Simulation summary

* Au$_{3}$SF$_{2}$ (Immm): rVV10 volume per atom 17.7 A^3/atom
* K$_{5}$CuSbAs (R3m): PET-MAD-S 1.6 (machine-learned potential) volume per atom 33.1 A^3/atom
* Ba$_{2}$N$_{2}$F (C2/c), +2% biaxial strain in the (001) plane: PET-MAD-S 1.6 (machine-learned potential) volume per atom 22.0 A^3/atom
* NiPt$_{3}$Cu$_{8}$ (P$\bar{3}$m1): PET-OMat-S (machine-learned potential) volume per atom 12.8 A^3/atom
* PtS2 (P63mc), +0.8% biaxial strain in the (0001) plane: LDA volume per atom 18.3 A^3/atom; vs measured: unstrained PtS2 (P-3m1): volume 18.26 Å³/atom (diffraction)
* Pb$_{4}$GeS$_{3}$Se$_{2}$ (I4mm): r2SCAN volume per atom 27.0 A^3/atom
* ordered Al$_{1.5}$Ga$_{0.5}$O$_{3}$ (Pc): PET-OMat-S (machine-learned potential) volume per atom 8.9 A^3/atom
* Sc2Se3 (Fddd): r2SCAN volume per atom 24.2 A^3/atom
* TaRuIrCo (Pmmm): LDA volume per atom 13.3 A^3/atom
* V$_{10}$CuAg (C2/m): r2SCAN volume per atom 13.4 A^3/atom
* WIrTiAl (F-43m): PBEsol volume per atom 14.8 A^3/atom
* InCu (P63/mmc), at 5 GPa: PET-MAD-S 1.6 (machine-learned potential) volume per atom 17.6 A^3/atom
* ScAgSnS$_{3}$ (Cmc2$_{1}$): HSE06 volume per atom 23.1 A^3/atom
* NiAg$_{3}$ (Pm$\bar{3}$m): LDA volume per atom 14.5 A^3/atom
* Sc$_{2}$GaP (R$\bar{3}$m): PET-MAD-S 1.6 (machine-learned potential) volume per atom 20.4 A^3/atom
* SrBi$_{2}$O$_{4}$ (R$\bar{3}$m), +4.5% uniaxial strain along [11-20]: PBEsol+D3(BJ) volume per atom 18.7 A^3/atom